Computed values

HSE06 gives α-quartz SiO2 (P3221) (+2.25% shear strain between [1-100] and [0001]) a calculated min. direct gap of 7.985 eV, an elastic strain energy of 1.131 meV/atom and a shear stress τ of 1.315 GPa. Measurements on unstrained SiO2 (P42/mnm) find an optical gap of 8.75 eV (single crystal, 290 K, optical absorption threshold).

r2SCAN gives Cs3Br2I (P-3m1) a calculated min. direct gap of 4.403 eV.

B3PW91 predicts that tetragonal PbO has a calculated min. direct gap of 3.632 eV. Measurements on PbO (P4/nmm) find a smallest direct gap of 2.84 eV (300 K, optical absorption).

PBEsol gives Ca2BeN2 (I4/mmm) (on the lattice of Sr2BeN2) a calculated min. direct gap of 0.871 eV.

HSE12 gives Mg3Hg2Se5 (R3m) (on the lattice of Cd3Hg2Se5) a calculated min. direct gap of 1.453 eV.

HSE06 gives Ti2Ge3C5 (R3m) a calculated min. direct gap of 2.330 eV.

r2SCAN predicts that Ruddlesden-Popper Ba2SnO4 (I4/mmm) (+2% uniaxial strain along [110], other dimensions held) has a calculated min. direct gap of 3.622 eV.

TASK predicts that LuAlNb2O8 (Cm) (on the lattice of LuGaNb2O8) has a calculated min. direct gap of 4.282 eV.

evGW0@r2SCAN predicts that ZrS2 (C2/m) has a calculated min. direct gap of 2.074 eV.

r2SCAN+rVV10 gives Cd2Zr3O8 (C2/m) (-2.4% strain along the [001] axis, no transverse cell relaxation) a calculated min. direct gap of 4.024 eV.

GLLB-SC predicts that Li2H6PtO6 (P-3) has a calculated min. direct gap of 4.423 eV.

r2SCAN predicts that Rb2PtH4 (I4/mmm) has a calculated min. direct gap of 2.999 eV.